Simulation summary

Formula & Space group & Case & Theory & Result & observed \\
\hline
alpha-PbO2-type SnO$_{2}$(001) surface & Pbcn & thickness t = 7.9 Å & GGA-PBE & ionization potential 7.25 eV & SnO2 (P42/mnm): ionisation energy = 8.6 eV \\
Se & P3121 & under -2.25% of biaxial strain in the (0001) plane & GGA-PBEsol & length of lattice vector a 3.974 angstrom; lattice constant c 5.171 angstrom & unstrained Se (hexagonal (hP3), P3121): a = 4.366, c = 4.959 Å \\
PdTa$_{2}$Se$_{5}$ & Cmcm & ultrathin sheet, 2-layer-thick film & optB88-vdW & work function Φ 5.19 eV & - \\
GaAl$_{4}$Sb$_{5}$ & R3m & $\mathrm{Ga_{Al}}^{0}$ defect (site 2 of 4), 40-atom supercell, referenced to the pure elements & GGA-PBEsol & ΔE$_{f}$ 0.03 eV & - \\
TaNbCN(11$\bar{2}$0) surface & R3m & thickness t = 9.4 Å & MACE-MPA-0 (machine-learned potential) & γ$_{surf}$ 2.19 J m⁻² & - \\
NiAl & P6/mmm & - & DFT-LDA & ΔE$_{f}$ -0.56 eV atom⁻¹ & NiAl (Pm-3m): formation enthalpy = -132.6 kJ/mol (solution calorimetry) \\
Bi4Se5S & Pm & - & PBE+D3(BJ) & calculated energy band gap 0.31 eV & - \\
Zr$_{8}$N$_{8}$Cl$_{6}$IBr & - & ultrathin sheet & r2SCAN+D3(BJ)-ATM & conduction-band effective mass 0.36 m₀ & - \\